Simulation summary

| compound | symmetry | system | method | remark | result | experimental value |
|---|---|---|---|---|---|---|
| In5GaP4Sb2 | Pmm2, No. 25 | (010) in-plane biaxial strain of +1.6% | MACE-MPA-0 (machine-learned potential) | - | ΔE vs. the undeformed cell 4.329 meV atom⁻¹; mean biaxial stress (tension positive) 1.511 GPa | - |
| Re5Fe | Cmmm | - | DFT (r2SCAN) | doubtful: two programs disagree under PBEsol | magnetic moment 0.36 μ_B/atom | - |
| LaCoGaSi | Cmcm, No. 63 | - | DFT (PBEsol) | - | Debye temperature ΘD from the average sound velocity 272.6 K | - |
| BaSrCa2Bi2O | I4mm, No. 107 | - | mBJ | - | calculated band gap 1.08 eV | - |
| Sr2CoZnO2Te2 | P3m1, No. 156 | - | MACE-MPA-0 (machine-learned potential) | - | stiffness matrix element C44 21.08 GPa; Poisson's ratio (Voigt–Reuss–Hill average) 0.297; polycrystalline longitudinal elastic wave velocity vl 3.853 km s⁻¹; shear sound speed (polycrystalline) 2.069 km s⁻¹; Debye temperature ΘD from the average sound velocity 240.0 K | - |
| Pb2Y2ZnW2O12 | R-3, No. 148 | (0001) biaxial strain, ε∥ = +1%, ε⊥ = 0 | DFT (PBEsol) | - | electron effective mass 1.73 m₀ | - |
| TeCl | P-1, No. 2 | - | rev-vdW-DF2 | doubtful: it relaxed to a cell whose proportions differ from the given one's by over 8% | electron effective mass 0.29 m₀ | - |
| Sr3Ga | P4/mmm, No. 123 | - | HSE12s | without LO-TO splitting | maximum zone-center phonon frequency (no LO-TO splitting) 109 cm-1 | - |
| cubic Laves phase NbCo2 | - | - | rSCAN | - | density of electronic states g(E) within roughly 0.2 eV on either side of the Fermi level 1.491 states/eV per atom | - |
| C6H2B2Cl2O4 | P-1, No. 2 | - | r2SCAN+D3(BJ) | - | lattice parameter along the a axis 4.372 Å; unit-cell parameter b 6.744 Å; lattice parameter c 7.474 Å; ρ 1.871 g/cm^3; average nearest-neighbor distance ⟨dNN⟩ 1.348 Å; shortest center-to-vertex distance in the B coordination polyhedron 1.379 Å | a = 4.411, b = 6.761, c = 7.515 Å (100 K, diffraction, on the paper's own axes) |
| NbCo4Al3 | I4/mmm, No. 139 | (001) in-plane biaxial strain of +1% | DFT (r2SCAN) | - | lattice parameter along the a axis 4.143 Å; lattice parameter c 11.51 Å; ρ 6.883 g/cm^3; average nearest-neighbor distance ⟨dNN⟩ 2.502 Å; shortest center-to-vertex distance in the Nb coordination polyhedron 2.537 Å; longest Nb–X distance (X = first-shell neighbor) 2.537 Å | - |
| SmRh3B | Pm-3m | - | PBEsol+SOC | - | density of electronic states g(E) within roughly 0.2 eV on either side of the Fermi level 2.388 states/eV per atom; highest spin magnetic moment among all atomic sites 5.117 Bohr magnetons; maximum absolute m_orb over all atomic sites 2.162 Bohr magnetons | - |
| Hg7Se6Te | R3m, No. 160 | pressure: 1 GPa | MACE-MPA-0+D3(BJ) (machine-learned potential) | - | volume per atom 29.9 A^3/atom | - |
| Pt4Ag3Sn | I4/mmm | +2.4% biaxial strain in the (110) plane | r2SCAN+rVV10 | - | volume per atom 16.7 A^3/atom | - |
| Sn2S3 | R-3m, No. 166 | - | hybrid DFT (HSE06) | doubtful: it includes the strain energy of another functional's geometry | E_form -0.35 eV/atom | Sn2S3 (orthorhombic, Pnma): formation enthalpy = -263.6 kJ/mol (298 K) |
| Ni2In-type CaH2 | P63/mmc, No. 194 | relaxed from P63/mmc | DFT-LDA | - | E_form -0.70 eV/atom | CaH2 (Pnma): formation enthalpy = -189 kJ/mol, or -0.653 eV/atom (298.15 K) |